First-principles data

Within BLYP, tetragonal WSnO5 in I4mm is found to have a volume of 19.9 Å³/atom.
Within LAK, monoclinic Zn2SbAsO7 in C2/m (remark: doubtful: it includes the strain energy of another functional's geometry) is found to have a formation energy of -1.62 eV/atom.
trigonal NbLiO3 (+1% [1-100] uniaxial strain) was studied in GGA-PBE, where its volume equals 10.9 Å³/atom. Experimentally, unstrained NbLiO3 (R3c) has a volume of 10.62 Å³/atom (293 K, diffraction).
Within r²SCAN, rhombohedral Al5Ta in R-3c (+1.5% [0001] uniaxial strain) is found to have a density of states within about 0.4 eV of the Fermi level of 0.268 states/eV per atom.
Within r²SCAN, hexagonal Ge3Si in P-6m2 (uniaxial [0001] strain of +3%, laterally clamped) is found to have a mean distance to the nearest neighbour of 2.438 Å, a shortest distance from Si to its first shell of neighbours of 2.429 Å and a longest distance from Si to its first shell of neighbours of 2.442 Å.
Within SevenNet-l3i5 (machine-learned potential), tetragonal Ni9Fe2Mn in P4/mmm (+1.5% biaxial strain parallel to (110)) is found to have a volume of 11.3 Å³/atom.
Within SevenNet-l3i5 (machine-learned potential), tetragonal SnHfSrBaO6 in P42/m is found to have a volume of 14.3 Å³/atom.
orthorhombic VNI in Cmmm (at p = 6 GPa) was studied in LAK, where its density of states within about 0.2 eV of the Fermi level equals 0.335 states/eV per atom, its spin polarisation near the Fermi level equals 55.17 % and its largest spin moment on one atom equals 1.355 μB.
Within HSEsol, Mg6SeTe5 in P3m1 (+5.4% shear strain between [1-100] and [0001]) is found to have a computed band gap of 2.67 eV.
β-Ga2O3 in C2/m was studied in r²SCAN, where its computed band gap equals 2.94 eV. When Ga2O3 (C2/m) is measured, the band gap is 4.85 eV (beta, monoclinic).
Within GGA-PBE, ZnAl2P2I2 in C2 (+2% biaxial strain in the (001) plane, other dimensions held) is found to have a mean electron effective mass of 0.49 m_e.
Within PBE+D3(BJ), trigonal Cu2PBr in P3m1 is found to have a volume of 18.6 Å³/atom.
Within GGA-PBEsol, a two-dimensional crystal of SnSSe (strained -1% along both in-plane axes) (remark: doubtful) is found to have an electron affinity of 5.34 eV.
rhombohedral Cd2STe in R3m (at p = 0.5 GPa) was studied in GGA-PBEsol, where its lattice constant a equals 4.342 Å, its lattice constant c equals 42.72 Å, its density equals 5.493 g/cm³, its mean distance to the nearest neighbour equals 2.616 Å, its shortest distance from Te to its first shell of neighbours equals 2.751 Å and its longest distance from Te to its first shell of neighbours equals 2.807 Å.
orthorhombic Cd2SeSO8 in Amm2 (+1.6% biaxial strain parallel to (001)) was studied in HSE06@PBE, where its computed band gap equals 3.83 eV.
Within GGA-PBEsol, trigonal ZnMgO2 in P3m1 is found to have a hole mass (harmonic mean over directions) of 0.937 m_e.